First-principles data

DFT (r2SCAN) predicts that BaMgInSn₂ [I4̄m2, No. 119] has a formation energy of -0.5 eV/atom. r²SCAN+rVV10 predicts that C₂₄H₃₀Dy₂O₁₈P₆ [P1̄, No. 2] has a formation energy of -0.9 eV/atom. DFT (r2SCAN) gives NiPt₇Cu₄ [P3̄m1, No. 164] a formation energy of -0.1 eV/atom. DFT (r2SCAN) gives PtS₂ [Pnma, No. 62] a formation energy of -0.4 eV/atom. In experiments on PtS2 (P-3m1), the formation enthalpy is -110 kJ/mol, or -0.38 eV/atom (298 K, thermochemical tables). DFT (r2SCAN) gives IrGa₂Al [Cmcm, No. 63] a formation energy of -0.5 eV/atom. DFT (r2SCAN) gives Zr₃NbRh₂ [P4/mmm, No. 123] a formation energy of -0.5 eV/atom. r²SCAN+rVV10 gives K₂TlCu₂Cl₇ [I4/mmm, No. 139] a formation energy of -1.4 eV/atom. DFT (r2SCAN) gives La2RhTl8 [P4/mmm] a formation energy of -0.3 eV/atom. DFT (r2SCAN) gives Ca₂Ir₂Ga [Immm, No. 71] a formation energy of -0.6 eV/atom. r²SCAN+U predicts that Ni₃O₂(BO₃) [Pbam, No. 55] has a formation energy of -1.6 eV/atom. r²SCAN+rVV10 predicts that USn₂Se₄ [Pbam, No. 55] has a formation energy of -0.9 eV/atom. DFT (r2SCAN) predicts that Co3Ir [Pnma] has a formation energy of 0.0 eV/atom. r²SCAN+rVV10 gives LaSn3S6 [P21/m] a formation energy of -1.0 eV/atom. DFT (r2SCAN) gives SrPd2Zn [R-3m] a formation energy of -0.7 eV/atom. DFT (r2SCAN) predicts that DyCu4Ag [F-43m] has a formation energy of -0.2 eV/atom. DFT (r2SCAN) gives Li₂MgPuS₄ [P2/m, No. 10] a formation energy of -1.7 eV/atom. r²SCAN+rVV10 predicts that CrTa2S6 [C2/m] has a formation energy of -1.0 eV/atom. DFT (r2SCAN) predicts that Ti2RhPt [C2/m] has a formation energy of -0.9 eV/atom. r²SCAN+U predicts that RbCoO2 [I-42d] has a formation energy of -1.4 eV/atom. r²SCAN+rVV10 gives CuRhF5 [C2/c] a formation energy of -1.7 eV/atom. DFT (r2SCAN) predicts that Pd₂GaAl₄ [R3̄m, No. 166] has a formation energy of -0.5 eV/atom. DFT (r2SCAN) gives Cm(HF)(BF₄)₂F [P2₁/m, No. 11] a formation energy of -3.2 eV/atom. DFT (r2SCAN) gives Ta₄Ir₅Zn [P4/mmm, No. 123] a formation energy of -0.6 eV/atom. DFT (r2SCAN) gives Ti₃NiIr₂GaAl₂ [Amm2, No. 38] a formation energy of -0.8 eV/atom. DFT (r2SCAN) gives HfZr2Pd2Cu2As4 [Pm] a formation energy of -0.7 eV/atom. DFT (r2SCAN) gives La₇Al [Fm3̄m, No. 225] a formation energy of -0.1 eV/atom. r²SCAN+rVV10 predicts that Ti₃IrS₈ [R3̄m, No. 166] has a formation energy of -1.2 eV/atom. r²SCAN+rVV10 predicts that RbZnRuBr6 [P312] has a formation energy of -0.9 eV/atom. DFT (r2SCAN) predicts that ScPt₃Al₂ [P6₃/mmc, No. 194] has a formation energy of -1.2 eV/atom. r²SCAN+rVV10 gives SbPS₄ [P2₁/m, No. 11] a formation energy of -0.2 eV/atom. DFT (r2SCAN) predicts that BiSc₄TeSe₂ [P2/m, No. 10] has a formation energy of -1.4 eV/atom. r²SCAN+rVV10 gives C₁₅H₁₅CuNO₅ [P2₁, No. 4] a formation energy of -0.3 eV/atom.